Simulation summary

When ordered Na₀.₅Li₁.₅CO₃ [C2/m, #12] (P = 4 GPa) is calculated with GLLB-SC (remark: doubtful), the hole mass (harmonic mean over directions) is 2.697 m_e.
When hcp Co [P6₃/mmc, #194] is calculated with r2SCAN meta-GGA, the net magnetic moment is 1.71 μB per atom. Measurements on it find a saturation moment per atom of 1.8 μB (saturation magnetization).
We ran r2SCAN+rVV10 on AlBNSb [R3m, #160] and found that its density of states within about 0.2 eV of the Fermi level is 0.126 states/eV per atom.
When BaTiO3 [Pm-3m] (on the lattice of SrTiO3) is calculated with r2SCAN meta-GGA (remark: doubtful), the hole mass (harmonic mean over directions) is 1.139 m_e.
We ran DFT (PBEsol) on WSiC₂ [P3m1, #156] (P3m1 atomic arrangement with 38% mixed pairs) and found that its formation energy is 0.26 eV per atom.
We ran DFT (PBE) on 4H-Si (+2% biaxial strain parallel to (112̄0)) and found that its volume is 21.1 Å³ per atom. Experiment gives unstrained Si (Fd-3m) a volume of 20.02 Å³/atom (300 K, diffraction).
When CdGeS₂ [I4/mcm, #140] (ε_[001] = +2.25%, uniaxial) is calculated with PBE+D3(BJ), the mean transverse strain is -0.595 %.
We ran DFT (PBEsol) on RhS2 [Pnnm] and found that its density is 5.847 g/cm³, its mean distance to the nearest neighbour is 2.342 Å, its lattice constant a is 4.636 Å, its lattice constant b is 5.609 Å, its lattice constant c is 3.649 Å and its mean distance from the Rh site to its 6 nearest neighbours is 2.359 Å.
We ran PBE+D3(BJ) on Mo₃ReS₈ [P6̄m2, #187] (under biaxial strain of +2.4% in the (0001) plane, other dimensions fixed) and found that its mean distance to the nearest neighbour is 2.410 Å, its shortest distance from S to its first shell of neighbours is 2.388 Å and its longest distance from S to its first shell of neighbours is 2.417 Å.
We ran DFT-LDA on CsTiTeSe [Pmm2] and found that its formation energy is -0.75 eV per atom.
When SnGeSi6 [Amm2] is calculated with r2SCAN meta-GGA, the lattice constant a is 3.959 Å, the lattice constant b is 7.932 Å, the lattice constant c is 11.23 Å, the density is 3.388 g/cm³, the mean distance to the nearest neighbour is 2.394 Å and the shortest distance from Sn to its first shell of neighbours is 2.516 Å.
When ordered CdBeS₁.₅Te₀.₅ [P3m1, #156] is calculated with r2SCAN+D3(BJ) (remark: doubtful: it includes the strain energy of another functional's geometry), the formation energy is -0.70 eV per atom.
When Sc₃B₅N₈ [C2, #5] is calculated with DFT (PBE), the volume is 10.3 Å³ per atom.
When CsScF4 [I-4m2] is calculated with DFT-LDA, the formation energy is -3.80 eV per atom.
We ran DFT-LDA on a nanosheet of TlI and found that its computed band gap is 2.40 eV.
When TiSn₃S₈ [Pm, #6] (+1.6% biaxial strain parallel to (001)) is calculated with PBE+D3(BJ), the density of states within about 0.4 eV of the Fermi level is 0.139 states/eV per atom, the energy relative to the unstrained cell is 4.693 meV/atom and the mean in-plane stress, positive in tension is 2.177 GPa.
When a nanosheet of MnBiSbTe₄ (in-plane strain: +2.4%, biaxial) is calculated with HSE06 hybrid DFT, the net magnetic moment is 0.71 μB per atom.
We ran RPBE on InAuSb₂ [R3m, #160] and found that its density of states within about 0.2 eV of the Fermi level is 0.596 states/eV per atom and its mean Fermi velocity is 6.352 10⁵ m/s.
When a sheet of Cr2IBr5 (+1% biaxial strain in its plane) is calculated with DFT (PBE), the computed band gap is 1.46 eV.
When Cr₆AlSiC₄ [P6̄m2, #187] is calculated with DFT (PBEsol), the volume is 9.9 Å³ per atom.
We ran DFT (PBE) on ordered Zn₀.₅Hg₀.₅La₂Se₄ [I4̄, #82] and found that its lattice constant a is 9.991 Å, its lattice constant c is 9.085 Å, its density is 5.322 g/cm³, its mean distance to the nearest neighbour is 2.734 Å, its shortest distance from Hg to its first shell of neighbours is 2.732 Å and its longest distance from Hg to its first shell of neighbours is 2.732 Å.
We ran DFT (PBEsol) on LiNO₃ [R3̄c, #167] (ε_[112̄0] = +0.5%, uniaxial) and found that its lattice constant a is 4.690 Å, its lattice constant c is 14.88 Å, its density is 2.417 g/cm³, its mean distance to the nearest neighbour is 1.434 Å, its shortest distance from Li to its first shell of neighbours is 2.129 Å and its longest distance from Li to its first shell of neighbours is 2.141 Å. In experiments on unstrained LiNO3 (R-3c), a = 4.692, c = 15.22 Å. In experiments on unstrained LiNO3 (hexagonal, R-3c), the density is 2.38 g/cm³.
We ran DFT-LDA on Ti₃Cu₂Ru [Pmmn, #59] and found that its computed band gap is 0.00 eV.
We ran GFN1-xTB (tight binding) on W₂ZrS₆ [P3m1, #156] (-1% biaxial strain parallel to (0001)) and found that its density of states within about 0.2 eV of the Fermi level is 0.138 states/eV per atom, its energy relative to the unstrained cell is 2.428 meV/atom and its mean in-plane stress, positive in tension is -2.205 GPa.
We ran DFT (PBEsol) on Ti₂TaVC₄ [C2/m, #12] and found that its shortest distance from Ti to its first shell of neighbours is 2.120 Å and its longest distance from Ti to its first shell of neighbours is 2.189 Å.
We ran MACE-MPA-0 (machine-learned potential) on TaW₂Mo [P2/m, #10] and found that its volume is 16.5 Å³ per atom.
When Cu₆PtNi [P4/mmm, #123] is calculated with DFT-LDA, the density of states within about 0.2 eV of the Fermi level is 0.488 states/eV per atom.
When ordered MnSe₀.₂₅Te₀.₇₅ [P4mm, #99] (at the lattice parameters of Fe₄SeTe₃) is calculated with rev-vdW-DF2, the density of states within about 0.2 eV of the Fermi level is 0.768 states/eV per atom, the spin polarisation near the Fermi level is 59.37 % and the largest spin moment on one atom is 1.607 μB.
When TiSi₃O₈ [R3m, #160] (under +1.12% shear between [0001] and [11̄00]) is calculated with rigid-ion Morse (force field), the energy relative to the unstrained cell is -1.040 meV/atom and the shear stress is 0.504 GPa.
When ordered In₀.₅Ga₀.₅S [P6̄m2, #187] (P = 1 GPa) is calculated with PBE+D3(BJ) (remark: doubtful), the static dielectric constant is 9.6.
When ordered Hf₀.₂₅Ti₀.₇₅O₂ [Pm, #6] (-1% biaxial strain parallel to (001)) is calculated with DFT (PBE), the mean electron effective mass is 1.91 electron masses.
When ordered Hf₀.₂₅Zr₀.₇₅O₂ [Pmm2, #25] (+1% biaxial strain parallel to (010)) is calculated with HSE06@PBE, the computed smallest direct gap is 6.209 eV.